Hf4C2AsS (space group P-6m2) (-1% uniaxial strain along [0001]) was studied in DFT (r2SCAN), where its atomic volume equals 15.2 A^3/atom.
CdSnN2 (space group I-42d) was studied in MACE-MPA-0 (machine-learned potential), where its atomic volume equals 16.0 A^3/atom.
Within DFT (LDA), AlTl8 (space group I4/mmm) is found to have an atomic volume of 26.6 A^3/atom.
Ni5PdPtFe (space group P4/mmm) was studied in EAM (force field), where its atomic volume equals 11.8 A^3/atom.
Within DFT-PBEsol, ScBi2S4I (space group C2/m) is found to have an atomic volume of 25.3 A^3/atom.
NaBaHgBi (space group F-43m) was studied in MACE-MPA-0 (machine-learned potential), where its atomic volume equals 34.3 A^3/atom.
Within DFT-PBEsol, Ba2CaTaS6 (space group C2/m) is found to have an atomic volume of 24.7 A^3/atom.
Pb4SnS5 (space group R-3m) was studied in MACE-MPA-0 (machine-learned potential), where its atomic volume equals 26.8 A^3/atom.
In6IrO12 (space group R-3) was studied in N12, where its atomic volume equals 12.1 A^3/atom.
Within PET-MAD-S 1.6 (machine-learned potential), φ-AgIn2 (space group I4/mcm) (-1.5% uniaxial strain along [001]) is found to have an atomic volume of 22.4 A^3/atom. When unstrained AgIn2 (I4/mcm) is measured, the volume is 22.17 Å³/atom (diffraction).
Within DFT (r2SCAN), WLuO4 (space group I4_1/a) is found to have an atomic volume of 12.0 A^3/atom.
Nb2PtS6 (space group C2/m) (at 4.5 GPa) was studied in rev-vdW-DF2, where its atomic volume equals 17.6 A^3/atom.